- RbBeP (P63/mmc): optPBE-vdW (remark: without LO-TO splitting) highest Γ-point phonon frequency 571 cm^-1
- Fe6CoAl intermetallic (P4/mmm): mBEEF mean density of states in a window of roughly ±0.2 eV centred on E_F 0.580 states/eV per atom, electron spin polarization in an energy window around E_F -41.81 %, maximum local spin moment 2.608 μ_B
- zinc sulfide ZnS (P6_3mc), at 2.5 GPa: Stillinger-Weber (force field) average volume per atom 19.2 Å3/atom; vs expt.: ZnS (16-layer polytype, P63mc) at ambient pressure: volume 19.78 Å³/atom (diffraction)
- KAlO2 (Pbca), +1.6% biaxial strain in the (001) plane: HLE16 computed VBM–CBM gap 6.00 eV
- Ca3WO6 (P21/c), +2.4% uniaxial strain along [100], other dimensions held: r²SCAN CBM effective mass 1.16 m_e
- In2BiSb (P21/m), +1.5% biaxial strain in the (100) plane: r²SCAN (remark: doubtful: it relaxed to a cell whose proportions differ from the given one's by over 8%) mean density of states in a window of roughly ±0.2 eV centred on E_F 0.302 states/eV per atom, E(ε) − E(0) 1.808 meV atom⁻¹, average in-plane stress (tensile positive) 0.520 GPa
- Ta7Ru (I4/mmm): PBEsol average volume per atom 17.0 Å3/atom
- ordered CdSe0.125Te0.875 (Pmm2): r²SCAN aggregate shear-wave velocity V_S 1.586 km s⁻¹, Debye temperature Θ_D from the average sound velocity 163.1 K
- yttrium chromium carbide Y2Cr2C3 (C2/m), +1% biaxial strain in the (001) plane: r2SCAN+rVV10+SOC mean density of states in a window of roughly ±0.2 eV centred on E_F 0.638 states/eV per atom
- hexagonal La2O3 (P-3m1): PET-OMat-S (machine-learned potential) elastic constant C44 55.00 GPa, ν (Hill average) 0.356, longitudinal sound velocity v_l (polycrystalline) 4.978 km s⁻¹, aggregate shear-wave velocity V_S 2.355 km s⁻¹, Debye temperature Θ_D from the average sound velocity 309.3 K; vs expt.: Debye temperature 433 K
- barium lanthanum niobium oxide Ba2LaNbO6 (C2/m), +1.5% uniaxial strain along [010]: HSE06 longest Nb–X distance (X = first-shell neighbor) 2.000 angstrom, mean ε_trans -0.420 %
- C18H4Cl4As4S4 (P-1), +3% uniaxial strain along [001], other dimensions held: HSE06+D3(BJ) computed VBM–CBM gap 1.51 eV